Computed values

Pd2Se3 (P-31m), no spin | r2SCAN+rVV10 | cell volume per atom: 20.4 A^3/atom
YNiCoO4 (P21/c, no. 14) | r2SCAN+U | theoretical minimum direct energy gap: 1.96 eV
Ba3Mg2In3(130) surface (Cmcm, no. 63) | r2SCAN | surface energy σ: 0.53 J m⁻²
FePdGa3 (P3m1, no. 156), double counting: fixed, bands: pbesol, kelvin: 600 | PBEsol+DMFT at 600 K with a fixed double counting | relative DMFT spectral weight of the magnetic ions at the poorer gap edge (taken as 0 for no gap or a gap set by a wide band): 0.00 %
SrMn3HfN5 (Pmmn, no. 59) | r2SCAN | magnetic moment per atom: 0.00 μB per atom
Fe2SiO4 (C2/m) | r2SCAN | density: 5.10 g/cm^3 | cohesion energy: 5.30 eV per atom; vs measured: Fe2SiO4 (fayalite (olivine type), Pnma): density = 4.3928 g/cm³ (298 K, X-ray density, X-ray diffraction)
RuAl2Si (Pna21) | r2SCAN | magnetic moment per atom: 0.00 μB per atom
NaSrBe2Ni6ScAl13O36 (Pm) | r2SCAN (remark: the magnetic order is undecided) | highest magnetic moment on any atom: 1.98 μB | saturation magnetization: 0.06 T | ferromagnetic stabilization energy relative to the lowest competing magnetic order: 0.0 meV per magnetic atom
GaCrGeS5 (Cmc21, no. 36) | r2SCAN+rVV10 | density: 3.25 g/cm^3 | E_hull (compound itself excluded from the hull): 37 meV/atom | cohesion energy: 3.98 eV per atom
NaNiMn12Fe3W6O36 (P1) | r2SCAN+U | cell volume per atom: 11.4 A^3/atom
Y2CrMnC4 (Pmm2, no. 25) | r2SCAN | ΔHf: -0.30 eV per atom
Ag3Sn2Te5 (R-3m, no. 166) | r2SCAN+rVV10 | magnetic moment per atom: 0.00 μB per atom
BaSrTiF6 (Pc, no. 7) | r2SCAN+U | cell volume per atom: 15.7 A^3/atom
ScMn2Ga2 (I4/mmm, no. 139) | r2SCAN | highest magnetic moment on any atom: 3.60 μB | saturation magnetization: 0.00 T | absolute DOS spin polarization at EF: 0.00 % | ferromagnetic stabilization energy relative to the lowest competing magnetic order: -124 meV per magnetic atom
ScRuMoO6 (P-421m, no. 113) | r2SCAN (remark: the magnetic order is undecided) | highest magnetic moment on any atom: 1.00 μB | saturation magnetization: 0.05 T | absolute DOS spin polarization at EF: 30 %
Cs2TlGeTe4 (C2) | r2SCAN | magnetic moment per atom: 0.00 μB per atom
LiCu2AsO4 (I-42m) | r2SCAN+U+rVV10 | density: 5.01 g/cm^3
OsRe3O8 (Immm, no. 71) | r2SCAN (remark: the magnetic order is undecided) | magnetic moment per atom: 0.00 μB per atom
Li2CuSiO4 (C2/c) | r2SCAN | compression modulus: 107 GPa
MgS (P42/mmc) | r2SCAN | cell volume per atom: 23.1 A^3/atom; vs measured: MgS (Fm-3m): volume = 17.61 Å³/atom (diffraction)
MnAl2Sn (P4/mmm, no. 123) | r2SCAN | magnetic moment per atom: 0.97 μB per atom
SnC (P-1, no. 2) | r2SCAN+rVV10 | ΔHf: 0.07 eV per atom
YCoIn2 (Pmma, no. 51), double counting: fixed, bands: r2scan, kelvin: 600 | r2SCAN+DMFT at 600 K with a fixed double counting | relative DMFT spectral weight of the magnetic ions at the poorer gap edge (taken as 0 for no gap or a gap set by a wide band): 0.00 %
WOSe (Imm2, no. 44) | r2SCAN+rVV10 | density: 9.38 g/cm^3 | E_hull (compound itself excluded from the hull): 113 meV/atom | cohesion energy: 5.92 eV per atom
Cu3PdO4 (Cmmm) | r2SCAN+U (remark: the magnetic order is undecided) | magnetic moment per atom: 0.00 μB per atom
Ga4AlAs5 (I-4, no. 82) | r2SCAN | ΔHf: -0.49 eV per atom
BaVO3 (P63/mmc, no. 194) | r2SCAN | compression modulus: 113 GPa
LuScFe8B2 (P6/mmm, no. 191) | r2SCAN | magnetic moment per atom: 1.39 μB per atom
Mn3SiO8 (C2/m) | r2SCAN | compression modulus: 267 GPa
Nd2Tb4O8(O2) (Cm, no. 8) | r2SCAN | ΔHf: -3.53 eV per atom
SrCr3Ga5 (P4/nmm, no. 129) | r2SCAN | ΔHf: -0.24 eV per atom
YCu2O4 (C2/c) | r2SCAN | compression modulus: 175 GPa